Simulation summary

## Al2PAs (R3m), (11-20) surface, 13.8 Å film
PBEsol results
electron affinity χ: 4.68 eV

## c-boron phosphide
PET-OMat-S (machine-learned potential) results
volume: 11.7 Å³ per atom
measured: volume 11.68 Å³/atom (diffraction)

## PbZnSeTe (R3m), sheet, 4 layers
LDA results
remark: doubtful
electron affinity χ: 4.74 eV

## LiAgCl2 (R-3m), Li-site Mg, site fraction 1/7
PBEsol results
calculated maximum gap around the Fermi energy: 2.115 eV
calculated E_gap (HOMO-LUMO): 0.000 eV

## NbWS2Te2 (Cm)
r²SCAN+D3(BJ) results
volume: 21.9 Å³ per atom

## Li2FeCoO4 (C2/m)
PBEsol results
volume: 7.9 Å³ per atom

## silica, (110) thin film, around 11 angstroms thick, outermost oxygen swapped out for selenium
r²SCAN results
electron affinity χ: 3.78 eV

## theta-Al2Cu (I4/mcm), (101) surface, 11.3 Å film
PBE results
work function: 4.43 eV

## (11-20) InGaPAs surface (R3m), d_slab = 8.3 Å
LDA results
electron affinity χ: 4.12 eV

## Sc3In2AlN6 (P3m1), neutral In monovacancy (site 2 of 2), 36-atom simulation cell
PBE results
net magnetic moment of the simulation cell (spin only): 2.999 μ_B
largest atomic spin magnetic moment: 0.551 μ_B

## CsTlPb2Br6 (Pmn21)
revPBE results
remark: doubtful
hole effective mass (harmonic mean over directions): 2.623 m_e

## Sr3AsBr3 (Pm-3m)
PBE0@PBE results
calculated maximum gap around the Fermi energy: 3.046 eV
calculated E_gap (HOMO-LUMO): 3.046 eV

## Zr5CN4 (C2/m)
PBEsol results
density of electronic states g(E) within roughly 0.4 eV on either side of the Fermi level: 0.293 states/eV per atom

## thallium bismuth sulfide (R-3m), neutral Bi on the Tl site, 28-atom simulation cell
LDA results
net magnetic moment of the simulation cell (spin only): 0.000 μ_B
largest atomic spin magnetic moment: 0.000 μ_B

## (101) Ni2TlSe2 surface (I4/mmm), d_slab = 11.0 Å
r²SCAN+rVV10 results
work function: 4.97 eV

## cobalt (Fm-3m), neutral single vacancy, 27-atom supercell, elemental reference states
EAM (force field) results
E_f: 1.63 eV
measured: Co (fcc, Fm-3m): vacancy formation energy 1.25 eV (polycrystal, 833 to 1333 K, inferred from quenched-in internal friction, attribution to single vacancies uncertain, quenching)

## SnSi3CGe3 (Cm), (010) surface, 3.8 Å film
PBEsol results
VBM depth below vacuum: 4.95 eV

## (100) ScVSi2 surface (Pmn2_1), d_slab = 5.4 Å
PBE results
average nearest-neighbor distance: 2.493 Å
extent of the slab's atomic coordinates along the surface normal: 4.028 Å
shortest interatomic contact: 2.383 Å

## HfTeSe (P3m1), Se-site S, site fraction 1/9
PET-MAD-S 1.6 (machine-learned potential) results
remark: doubtful: it includes the strain energy of another functional's geometry
substitution energy: -0.40 eV

## Ti2AgLi (P4mm)
LDA results
density of electronic states g(E) within roughly 0.4 eV on either side of the Fermi level: 0.610 states/eV per atom

## AlVC2 (P6_3mc), neutral C monovacancy (next to 3 Al and 1 V), 32-atom simulation cell
optB88-vdW results
remark: doubtful
net magnetic moment of the simulation cell (spin only): 0.468 μ_B
largest atomic spin magnetic moment: 0.188 μ_B

## erbium orthovanadate (I4_1/amd)
PBE results
calculated electronic band gap: 0.00 eV

## tungsten disulfide (P6_3/mmc), ultrathin sheet, layer count 3
HSE06@PBE results
electron affinity χ: 3.69 eV
measured: WS2 (R3m): electron affinity 3.62 eV (film, 1 layer, inverse photoemission with UPS)

## (100) ordered Cd0.6Hg0.4Se surface (I-4m2), d_slab = 8.7 Å
PBEsol results
VBM depth below vacuum: 5.51 eV